First-principles data

According to GGA-PBEsol, Sr2Ca2Sb2Se in I4/mmm, no. 139 has an average volume per atom of 34 Å3/atom.
According to DFT-LDA, Ga2Se2Te in R3m, no. 160 has an average volume per atom of 23 Å3/atom. In experiments on Ga2Se2Te (I41md), the volume is 28.26 Å³/atom (diffraction).
According to GGA-PBEsol, VMnIrRh in Pmmm (+1.5% biaxial strain in the (001) plane) (remark: doubtful) has a near-Fermi-level density of states (DOS, window half-width ≈ 0.2 eV) of 0.870 states/eV per atom, a Fermi velocity averaged over the Fermi surface of 4.068 10⁵ m/s, a spin polarisation near the Fermi level of -30.25 %, a largest single-site spin moment (m_max) of 2.191 μB, an E_MAE (easy axis > 0) of -0.266 meV atom⁻¹ and a uniaxial magnetocrystalline anisotropy constant Ku (positive for easy axis) of -3.245 MJ/m³.
According to GGA-PBEsol, Co3Cu2 in R-3m, no. 166 has a total magnetic moment per atom of 1.0 Bohr magnetons per atom.
According to GGA-PBEsol, La4CuO7 in C2/m (at 20 GPa) has an average volume per atom of 13 Å3/atom.
According to WC, Ag2CdSnTeS2Se in Cm has a calculated bandgap energy of 0.0 eV.
According to HSE06 hybrid DFT, Rb3TaCO8 in Cm has an average volume per atom of 18 Å3/atom.
At the GGA-PBEsol level, CaCuFeGe2 in I-4m2 (remark: not the ground state) shows an average volume per atom of 17 Å3/atom.
At the HSE06 hybrid DFT level, Mg5Ag6Cd in Immm, no. 71 shows a near-Fermi-level density of states (DOS, window half-width ≈ 0.4 eV) of 0.243 states/eV per atom.
According to optB86b-vdW, CaNiO in P42/mmc has an average volume per atom of 14 Å3/atom.
According to SevenNet-l3i5 (machine-learned potential), W2CrMn in Fm-3m has an average volume per atom of 13 Å3/atom.
At the r2SCAN meta-GGA level, HfTi2Cu4Si4 in Imm2, no. 44 (-0.5% (010) biaxial strain) shows a near-Fermi-level density of states (DOS, window half-width ≈ 0.4 eV) of 0.487 states/eV per atom, a strain energy per atom of 0.757 meV atom⁻¹ and an avg. in-plane stress (+ = tension) of -1.431 GPa.
According to r2SCAN meta-GGA, Zn3PbHg2S6 in P1, no. 1 has a Voigt–Reuss–Hill shear modulus of 15.03 GPa, a Young's modulus (Voigt–Reuss–Hill average) of 41.66 GPa, a Poisson's ratio νH in the Hill approximation of 0.386, an aggregate compressional wave velocity VP of 3.730 km/s and a shear sound speed (polycrystalline) of 1.607 km/s.
At the optB88-vdW level, Ca3Mg2Cu2As4 in P-3m1, no. 164 shows an average volume per atom of 21 Å3/atom.
According to GFN1-xTB (tight binding), B6NP5 in Pmm2, no. 25 has a calculated minimum direct band gap of 1.713 eV.
According to HISS, Ta5Al in C2/m (at 6 GPa) has a near-Fermi-level density of states (DOS, window half-width ≈ 0.2 eV) of 0.486 states/eV per atom.
At the PET-OMat-S (machine-learned potential) level, TaCo4Si5 in P4/mmm, no. 123 shows a heat of formation of -0.4 eV atom⁻¹.
At the GGA-PBEsol level, Li3GaN2 (lithium gallium nitride) in Ia-3, no. 206 (ε_biax = -3% in the (110) plane, all other strains zero) shows a hole effective mass (harmonic mean over directions) of 0.715 mₑ, a strain energy per atom of 14.87 meV atom⁻¹ and an avg. in-plane stress (+ = tension) of -9.381 GPa.
At the HSE06 hybrid DFT level, ordered Zr0.75Ti0.25Se2 in Immm, no. 71 shows a heat of formation of -1.3 eV atom⁻¹.
At the GGA-PBEsol level, IrAsTe in Pca21 (-1.5% uniaxial strain along [010]) shows an average volume per atom of 19 Å3/atom.
According to GGA-PBEsol, Pd2AuAgSn4 in P-3m1, no. 164 (+1.5% uniaxial deformation along [0001]) has a near-Fermi-level density of states (DOS, window half-width ≈ 0.2 eV) of 0.357 states/eV per atom and a σ (uniaxial, tension positive) of 1.329 GPa.
At the PET-OMat-S (machine-learned potential) level, MoAl2SbO8 in Cmmm, no. 65 (remark: not the ground state) shows a wavenumber of the lowest-lying optical phonon at the Brillouin zone centre (negative if imaginary) of 149.1 cm⁻¹.
According to HSE06 hybrid DFT, Mg2ZrSnO6 in R3, no. 146 has a calculated minimum direct band gap of 5.983 eV.
At the r2SCAN meta-GGA level, Sn2Zn2SeTe3 in R-3m, no. 166 shows a near-Fermi-level density of states (DOS, window half-width ≈ 0.2 eV) of 0.185 states/eV per atom.